- wurtzite CdS: PBE+D3(BJ) (remark: without LO-TO splitting) maximum zone-center phonon frequency (no LO-TO splitting) 295 cm^-1; vs experiment: CdS (F-43m): highest zone-centre phonon 246 cm⁻¹ (film, 4.1 nm, 100 K, in situ resonant Raman)
- Rb₂VW₅O₁₈ in Cmmm: PBE+U magnetic moment 0.0 μ_B/atom
- 4H-Si: DFT (PBEsol) elastic-constant Debye temperature TD 620.9 K; vs experiment: Si (phase not stated): Debye temperature 625 K (100 to 300 K, calorimetric, chosen to fit specific heat at 100-300 K)
- Pt2Ag2AlAs in P4mm, +0.5% biaxial strain in the (100) plane: DFT (PBEsol) DOS near EF (about ±0.2 eV) 0.546 states/eV per atom, E_strained − E_unstrained 0.238 meV atom⁻¹, mean in-plane stress (negative in compression) 0.516 GPa
- Co₂NiCu in R3m, +2.4% (10-10) biaxial strain: EAM (force field) E_strained − E_unstrained 9.676 meV atom⁻¹, mean in-plane stress (negative in compression) 5.423 GPa
- Ni5Te8 in C2/m: DFT (PBE) DOS near EF (about ±0.4 eV) 0.613 states/eV per atom
- BaAu₂Se₂ in I4/mmm: PBE+D3 (remark: without LO-TO splitting) maximum zone-center phonon frequency (no LO-TO splitting) 147 cm^-1
- Cs₂SnCdCl₆ in P4/mmm: r2SCAN+D3(BJ) electron band mass 0.36 m0
- RbLaAsCl in R3m: HSE06@PBE computed lowest direct bandgap 2.614 eV
- LaScO₃ in P3m1, lattice fixed to that of LaLuO₃: GW (G0W0 from PBE) computed lowest direct bandgap 5.358 eV; vs experiment: unstrained LaScO3 (Pnma): band gap 6.0 eV (onset of optical conductivity)
- Li₂Nb₄O₁₁ in C2/m: revPBE computed lowest direct bandgap 2.541 eV
- cubic InP in F-43m, uniaxially strained by +0.75% along [110]: HSE06@PBE computed lowest direct bandgap 1.201 eV; vs experiment: unstrained InP (F-43m): band gap 1.41 eV (direct)
- CuScCl₂Br₂ in Cm: PBE+D3(BJ) (remark: doubtful) directionally averaged hole effective mass (harmonic mean) 2.190 m0
- Y2ScInN4 in R3m: PET-OMat-S (machine-learned potential) bulk modulus 162 GPa
- WMoO₆, ultrathin sheet: HSE06@PBE computed lowest direct bandgap 3.871 eV
- MoSSe in P-3m1, +3% uniaxial strain along [0001]: GFN1-xTB (tight binding) (remark: doubtful: it relaxed to a cell whose proportions differ from the given one's by over 8%) E_strained − E_unstrained 3.177 meV atom⁻¹, uniaxial stress (tension positive) 1.604 GPa